## SrAuSi3 in I4mm, no. 107, (001)-plane biaxial strain: +1.5%
PET-OMAD-S (machine-learned potential) results
V/N: 19.3 Å3/atom

## rhombohedral double perovskite Ba2BiSbO6, (10-10)-plane biaxial strain: -1.6%
GGA-PBEsol results
V/N: 15.3 Å3/atom
expt.: unstrained Ba2BiSbO6 (R-3): volume = 15.66 Å³/atom (diffraction)

## Ba2TiO4 in I4/mmm
vdW-DF results
V/N: 16.3 Å3/atom
expt.: Ba2TiO4 (P21/c): volume = 17.61 Å³/atom (diffraction)

## TiWRh3Co3 in P-4m2, no. 115
GGA-PBE results
V/N: 13.0 Å3/atom